[PBE] NaLiBeCl4 (#40): magnetic moment per atom = 0.00 μB per atom
[r2SCAN+U] MoOF2 (#74): volume = 16.3 Å³ per atom
[PBE] ErIr4B4 (#13) (remark: 4f levels left out): calculated E_g = 0.00 eV; vs experiment: ErIr4B4 (CeCo4B4 type, P42/nmc): band gap 0 eV (a metal, no gap)
[r2SCAN linear response, mean field] K2OsTaO6 (P4/mmm), transition: Néel: Néel temperature in the mean-field approximation (linear response) = 1093 K
[r2SCAN+U] Ca3Fe2O5Cl2 (#67): magnetic moment per atom = 0.00 μB per atom
[r²SCAN] La2ScCrO6 (#15): crystal density = 6.27 g/cm3, decomposition energy (negative if stable) = 18 meV atom⁻¹, energy of cohesion = 6.73 eV atom⁻¹
[HSE06] Ba3MnPdO5 (C2/c): calculated E_g = 1.26 eV
[r²SCAN] GdBe4B (#191): magnetic moment per atom = 0.00 μB per atom
[PBE0] table salt: magnetic moment per atom = 0.00 μB per atom
[r²SCAN] LiMg3PbBi (#25): crystal density = 5.20 g/cm3, energy of cohesion = 2.30 eV atom⁻¹
[r2SCAN+rVV10] copper hydroxide fluoride (#4): formation energy = -1.31 eV atom⁻¹
[PBEsol] Co3ZnH (#156): volume = 9.2 Å³ per atom
[r²SCAN] nickel(III) oxyhydroxide (#31): crystal density = 5.25 g/cm3, energy of cohesion = 4.24 eV atom⁻¹, total DOS at the Fermi energy = 0.19 per eV per atom; vs experiment: NiO(OH) (β): density 4.62 g/cm³ (powder, X-ray diffraction)
[r²SCAN] K6MgSi8 (R-3c): magnetic moment per atom = 0.00 μB per atom
[PBE0] FeCrF6 (#148): volume = 12.9 Å³ per atom
[r2SCAN+rVV10] nadorite (PbSbO2Cl): magnetic moment per atom = 0.00 μB per atom
[r2SCAN+rVV10] LaOsBe12 (Fm-3c): calculated E_g = 0.00 eV
[r2SCAN+U, with Eu²⁺ and U = 5 eV] EuIF (#166): lowest-lying empty 4f level position calculated with r2SCAN + Hubbard U = 11.0 eV, position of the highest occupied 4f level (r2SCAN+U) = 0.4 eV
[r²SCAN] Gd2Ru3Ir (#194): calculated E_g = 0.00 eV
[rev-vdW-DF2] TiSCl (#164): crystal density = 3.22 g/cm3, decomposition energy (negative if stable) = 97 meV atom⁻¹, total DOS at the Fermi energy = 0.58 per eV per atom
[HSE06] Li2AuCl3 (#166): calculated E_g = 4.33 eV
[r2SCAN+rVV10] V2O5 (P21/m): volume = 12.9 Å³ per atom; vs experiment: V2O5 (Pmmn): volume 12.91 Å³/atom (diffraction)
[HSE06] Li5Mo3O8 (#160): calculated E_g = 0.61 eV
[PBE] U3IrPt2Sn3 (P-62m): volume = 22.0 Å³ per atom